formula, symmetry, system, theory, result, experiment
C10H8ClP3, "P-1, No. 2", -, HSE06+D3(BJ), theoretical lowest direct band-gap energy E_dir 2.574 eV; orientationally averaged effective hole mass (harmonic average) 1.838 m₀; modulus of rigidity (Hill average) 2.34 GPa; E_VRH 6.45 GPa; isotropic Poisson ratio (VRH) 0.378, -
M'-YTaO4, P2/c, +2.4% shear strain between [100] and [010], sX-LDA, theoretical lowest direct band-gap energy E_dir 5.737 eV, unstrained YTaO4 (C2/c): band gap = 5.0 eV (transmittance)
C4H12I4N2, "P-1, No. 2", under 9 GPa pressure, GW (G0W0 from r²SCAN), theoretical lowest direct band-gap energy E_dir 3.199 eV, -
AgAsI6Li2, "R-3, No. 148", -, PBE0, theoretical lowest direct band-gap energy E_dir 3.483 eV, -